{"formula": "PdHg", "sg": "Pnma, no. 62", "xc": "r2SCAN", "volume [Å³/atom]": 18.4, "measured": "PdHg (P4/mmm): volume = 16.95 Å³/atom (diffraction)"}
{"formula": "Rb2NaAsF6", "sg": "Fm-3m, no. 225", "xc": "r2SCAN", "volume [Å³/atom]": 16.1}